Calculated properties

Compound	Space group	System	Functional	Result	expt.
tetragonal CsCu<sub>4</sub>SeS<sub>2</sub>	P4/mmm, tetragonal	-	r²SCAN	cell volume per atom 19.6 Å3/atom	-
Pt5InP	P4/mmm	-	r²SCAN	magnetization M 0.00 μB/atom	-
K3Na(SO4)2	P-3m1	-	r2SCAN+rVV10	density ρ 2.68 g cm⁻³; decomposition energy (negative if stable) 73 meV per atom; cohesive energy of the solid 4.35 eV per atom	density 2.697 g/cm³ (glaserite)
rhombohedral CsSnCl<sub>3</sub>	R-3c, rhombohedral	-	r2SCAN+rVV10	cell volume per atom 33.4 Å3/atom	CsSnCl3 (Pm-3m): volume 33.35 Å³/atom (diffraction)
tetragonal Be<sub>2</sub>PdS<sub>3</sub>	P-4m2, tetragonal	temperature: 300	r²SCAN	κ<sub>L</sub> along the highest-κ direction at 300 K (r2SCAN, BTE) 52.40 W m⁻¹ K⁻¹; r2SCAN phonon thermal conductivity κ<sub>ph</sub> in the direction of poorest heat conduction at 300 K 11.20 W m⁻¹ K⁻¹; κ<sub>L</sub>,max/κ<sub>L</sub>,min (r2SCAN, 300 K) 4.7; isotropic average of the lattice thermal conductivity tensor at 300 K without isotopic disorder (phonon Boltzmann equation, r2SCAN meta-GGA) 42.04 W m⁻¹ K⁻¹; mean fractional phonon linewidth ⟨Γ/ω⟩ at T = 300 K from r²SCAN 0.4 %; r2SCAN BTE coherent share of κ<sub>lat</sub> at 300 K 0.0 %	-
cubic Ca<sub>3</sub>In	Fm-3m, cubic	-	r²SCAN	enthalpy of formation -0.28 eV per atom	-
cubic ThRu<sub>3</sub>C(100) surface	Pm-3m, cubic	-	r²SCAN	surface formation energy 2.16 J m⁻²	-
hexagonal KBaGe<sub>6</sub>	P-6m2, hexagonal	-	r2SCAN+rVV10	net transport spin polarization along the majority-spin direction 0.0 %; root-mean-square band velocity at E<sub>F</sub> 10.93 10⁵ m/s; lowest Drude plasma frequency in any crystal direction 1.96 eV; resistivity–mean free path product 18.6 10⁻¹⁶ Ω m²; (ρλ)_min (best transport axis) 7.5 10⁻¹⁶ Ω m²; ρ<sub>0λ</sub> along the worst transport axis 72.5 10⁻¹⁶ Ω m²	-